DFT results

PBE+D2 run on Be3CS in P3m1 (remark: doubtful: it includes the strain energy of another functional's geometry) finished: formation enthalpy = -0.1 eV atom⁻¹
DFT (r2SCAN) run on RbSn2AsBr2 in P-6m2, on the lattice of RbPb2AsBr2 finished: stiffness matrix element C44 = 14.06 GPa, Poisson's ratio (Voigt–Reuss–Hill average) = 0.312, longitudinal wave velocity of the polycrystalline aggregate = 2.941 km/s, aggregate shear-wave velocity V_S = 1.538 km/s, Debye characteristic temperature from elastic data = 158.6 K
DFT-LDA run on CuMnSb in I-4m2 finished: calculated bandgap energy = 0.0 eV [lab value: CuMnSb (F-43m): band gap = 0 eV (a metal, no gap)]
DFT-LDA run on ZnSc2SiO6 in I4/m (remark: without LO-TO splitting) finished: highest Γ-point phonon frequency = 921 cm-1
rigid-ion Morse (force field) run on ScAlO3 in R3, ordering with R3 symmetry, 62% of pairs unlike finished: mean atomic volume = 10 Å3/atom [lab value: ScAlO3 (Pnma): volume = 9.30 Å³/atom (293 K, diffraction)]
PET-OMat-S (machine-learned potential) run on Pt3NiSi4 in P2_1/m finished: lowest optical phonon frequency at Γ (imaginary shown as negative) = 16.20 cm-1
rVV10 run on PbSi2CGe2 in P3m1, -0.8% biaxial strain in the (0001) plane finished: (0001) out-of-plane strain = 0.177 %
r2SCAN+rVV10 run on K2SbNbO6 in Pm, sheared by +4.5% between the [100] and [010] axes finished: m_e* = 0.27 m_0
rev-vdW-DF2 run on Ge2As2Te5 in P-3m1, ε_[11-20] = -1%, uniaxial finished: average strain perpendicular to the loading direction = 0.308 %
DFT (PBEsol) run on Zn6S5Se in P3m1, -3% (0001) biaxial strain finished: calculated bandgap energy = 1.4 eV
PBE0@PBE run on ordered AlP0.75As0.25 in Amm2, -3.6% (001) biaxial strain finished: calculated minimum direct band gap = 2.776 eV
PBE+U run on GdMoRe3Si2 in Pnnm finished: mean atomic volume = 17 Å3/atom